[r2SCAN] zinc-blende SrTe: magnetic moment = 0.0 μB per atom
[r2SCAN] Pd₄Sb (space group I4/m): magnetic moment = 0.0 μB per atom
[r2SCAN+rVV10] SnSe (space group Cmcm): magnetic moment = 0.0 μB per atom
[r2SCAN+rVV10] W2Se3S (space group P63/mmc): magnetic moment = 0.0 μB per atom
[r2SCAN] Ni₃Pd (space group P6₃/mmc): magnetic moment = 0.6 μB per atom; vs expt.: Ni0.75Pd0.25 (alloy, Fm-3m): saturation moment per atom 0.59 μB
[r2SCAN] Zr3C2Bi2 (space group R-3m): magnetic moment = 0.0 μB per atom
[r2SCAN+rVV10] CsY3Hf2Zr2N8 (space group R-3m): magnetic moment = 0.0 μB per atom
[r2SCAN+D4] Ta₃MoS₆ (space group P6₃22): magnetic moment = 0.0 μB per atom